| crystal | space group | case | experiment | theory | remark | result |
|---|---|---|---|---|---|---|
| EuPtGe3 | I4mm | - | saturation moment per atom = 1.3 μB (BaNiSn3-type tetragonal, single crystal, in a saturating field, 1.85 K, magnetisation) | r²SCAN | - | magnetic moment per atom 1.36 μB per atom |
| CsGaCl₃ | Fm3̄m, #225 | - | - | GGA-PBEsol | - | reciprocal of the direction-averaged inverse hole effective mass 0.645 m0; Hill shear modulus 12.93 GPa; Young's modulus E in the Hill approximation 33.18 GPa; total-energy difference E − E_Pm3̄m -33.34 meV atom⁻¹; νH 0.283 |
| ordered Si₀.₅Sn₀.₅ | Fm3̄m, #225 | - | - | MACE-MPA-0 (machine-learned potential) | - | formation energy from the elements 0.32 eV per atom |
| SnZn₂SeS₂ | C2/m, #12 | fixed SnNi₂SeS₂ cell | - | AM05 | - | DOS near EF (about ±0.4 eV) 0.176 states/eV per atom |
| ordered Sn₀.₀₆₂₅Ge₀.₁₂₅Si₀.₈₁₂₅ | P4̄2m, #111 | - | - | SG4 | - | Hill shear modulus 55.13 GPa; Young's modulus E in the Hill approximation 136.9 GPa; elastic stiffness c11 144.0 GPa; elastic stiffness c12 61.04 GPa; elastic stiffness c13 60.65 GPa; elastic stiffness c33 142.4 GPa |
| Cr₄RhPt | F4̄3m, #216 | - | - | TM | - | DOS near EF (about ±0.2 eV) 0.946 states/eV per atom |
| YRhC | P4₂/mmc, #131 | - | - | HSE12s | - | bulk modulus B 148 GPa |
| C₁₄H₁₄N₄O₄ | P1̄, #2 | - | volume = 9.93 Å³/atom (298 K, diffraction) | rVV10 | - | volume 9.2 Å^3/atom |
| Ni₂Co₃Ru₅ | Amm2, #38 | Amm2-ordered, unlike-pair fraction 60% | - | PBEsol+DMFT | - | computed band-gap energy 0.00 eV |
| BaP₂O₄H₄ | Ccce, #68 | - | - | rev-vdW-DF2 | - | reciprocal of the direction-averaged inverse hole effective mass 1.508 m0 |
| HfSSe | P2, #3 | - | - | HSE06+D3(BJ) | - | computed band-gap energy 2.08 eV |
| In₄NP₂As | Pm, #6 | (100) plane strained biaxially by -3%, remaining dimensions unchanged | - | r²SCAN | - | strain-induced change in total energy 25.84 meV atom⁻¹; ⟨σ∥⟩ (tension positive) -6.129 GPa |
| BaTiS₄ | C2/c, #15 | +2% (100) biaxial strain | - | r²SCAN | doubtful | effective mass of electrons 2.84 m0 |
| C₁₂H₁₈Cd₂Cl₄N₆Se₂ | P1̄, #2 | - | - | HSE06+D3 | - | computed band-gap energy 3.71 eV |
| WSi₂ | Cmcm, #63 | - | WSi2 (hexagonal, P6222): band gap = 0.4 eV (film, thermal gap from intrinsic region above 800 K, metastable phase, sheet resistivity vs temperature) | OFR2 | - | computed band-gap energy 0.00 eV |
| ordered Tl₂Si₀.₅Ge₀.₅S₅ | P1, #1 | - | - | GGA-PBEsol | - | volume 27.9 Å^3/atom |